First-principles data

Calculations on Cu3Au-type Cu3Pt with PET-OMAD-S (machine-learned potential) yield a volume of 12 Å³ per atom.

Calculations on rhombohedral HfO6Pb2Zr [R3, No. 146] with DFT-PBEsol yield a volume of 16 Å³ per atom.

Calculations on triclinic Hg6S2Se3Te [P1, No. 1] with Stillinger-Weber (force field) yield a volume of 28 Å³ per atom.

With HSE12s, we obtain for O3-LiMoO2 (external pressure of 6 GPa) a volume of 8 Å³ per atom.

With r2SCAN+D3(BJ), we obtain for triclinic Al3GaSe8 [P1, No. 1] a volume of 26 Å³ per atom.

With DFT (LDA), we obtain for orthorhombic Cu4GaLu [Cmmm, No. 65] a volume of 14 Å³ per atom.

Calculations on GaInNAs [Pmn21] with DFT-HSE06 yield a volume of 19 Å³ per atom.

Calculations on tetragonal Au2TaTi5 [P-4m2, No. 115] with PET-OMat-S (machine-learned potential) yield a volume of 17 Å³ per atom.

Calculations on monoclinic La4N2S3 [C2/c, No. 15] (-3% strain applied along the [010] axis) with DFT-r2SCAN yield a volume of 24 Å³ per atom.

With MACE-MPA-0 (machine-learned potential), we obtain for monoclinic HfSi4TiW2 [Pm, No. 6] (remark: doubtful: it relaxed to a cell whose proportions differ from the given one's by over 8%) a volume of 15 Å³ per atom.

Calculations on rhombohedral Cd2HgMg2Te5 [R3m, No. 160] (external pressure of 4.5 GPa) with PET-MAD-S 1.6 (machine-learned potential) yield a volume of 31 Å³ per atom.

Calculations on zinc telluride (ZnTe) with mBEEF yield a volume of 29 Å³ per atom. As measured, it has a volume of 28.22 Å³/atom (diffraction).